Calculated properties

crystal  space group  case  functional  calculated band gap [eV]  experiment
V2B  I4/mcm  -  DFT-HSE06  0.00  -
MnRb2CsO4  #82  -  r²SCAN+rVV10  1.88  -
K2CsF3  #164  -  DFT-HSE06  7.75  -
AlYScN3  #164  -  DD-r²SCANH  1.41  -
Tl2HSBr  #99  lattice parameters set to Tl2HSI values  DFT-r2SCAN  1.84  -
Mg2KCsSbAs  #44  -  DFT-PBEsol  1.08  -
PbAgTeF  #129  under an applied pressure of 1.5 GPa  DFT-HSE06  1.46  -
Ba2TlRbBr6  #146  lattice parameters set to KTlBa2Br6 values  AM05  4.38  -
Ta2C  #166  lattice parameters set to Zr2C values  DFT-HSE06  0.00  unstrained Ta2C (hexagonal L'3 type, P63/mmc): band gap = 0 eV (a metal, no gap)
Sn2Te5  #12  -  DFT-PBEsol  0.00  -
Zr2ScAg  #99  -  AM05  0.00  -
Al2W3  #127  lattice parameters set to Ta3Al2 values  DFT-r2SCAN  0.00  -
CuRu2W  #47  -  PBEsol+DMFT  0.00  -
Cs2P2SO5  Imm2  -1% biaxial strain in the (001) plane  rSCAN  4.71  -
ε-SnCu3  #59  under biaxial strain of -2.4% in the (010) plane  TM  0.00  unstrained SnCu3 (Cmcm): band gap = 0 eV (metallic, no gap)
Sc2MgN  #194  -  HSEsol  0.00  -
KRbCs2I4  #65  -  DFT-HSE06  4.71  -
VNbB2  #26  -  HISS  0.00  -
TlLi2PO4  #121  -  AM05  3.48  -
rock-salt BaO  -  +2.4% biaxial strain parallel to (001), zero out-of-plane strain  r²SCAN+D4  2.35  unstrained BaO (Fm-3m): band gap = 4.2 eV (single crystal)
Bi4SnAl2Zn  #121  -  DFT-HSE06  0.00  -
InAlTe2  #8  -  DFT-HSE06  0.00  -
MoLi3Se3F3  #146  -  DFT-HSE06  0.43  -
BiAg2NaBr6  #146  -  evGW@r²SCAN  4.40  -
H2SO4  #15  under an applied pressure of 3 GPa  DFT (LDA)  6.55  -
TiO2  #33  +1% uniaxial strain parallel to [010]  LDA+U  3.66  unstrained TiO2 (anatase, I41/amd): band gap = 3.2 eV
Y2Zn3Al  Cm  -  DFT-HSE06  0.00  -
CdPbSSe  #12  -  N12-SX  1.31  -
MgPb3Se2Te2  #160  -  DFT-HSE06  0.88  -
Fe4Y3LaC4  #107  -  HISS  0.00  -
SnGe  #8  lattice parameters set to AlGe values  DFT-PBEsol  0.00  -
ScAu2BO4  #82  lattice parameters set to Ag2ScBO4 values  optPBE-vdW  0.00  -